| crystal | symmetry | case | functional | remark | highest Γ-point phonon frequency [cm-1] | experiment |
|---|---|---|---|---|---|---|
| AgCuAl | P3m1 | at 3 GPa | PET-OMat-S (machine-learned potential) | without LO-TO splitting | 322 | - |
| wurtzite InSb | - | - | revPBE+D3(BJ) | without LO-TO splitting | 183 | InSb (zinc blende, F-43m): highest zone-centre phonon 180 cm⁻¹ (Raman spectroscopy) |
| Li₂S | Fm-3m | on the lattice of Li2Se | MACE-MPA-0 (machine-learned potential) | without LO-TO splitting | 284 | unstrained Li2S (Fm-3m): highest zone-centre phonon 373 cm⁻¹ (powder, Raman spectroscopy) |
| CrOF | - | 2D sheet | MACE-MPA-0 (machine-learned potential) | without LO-TO splitting | 555 | - |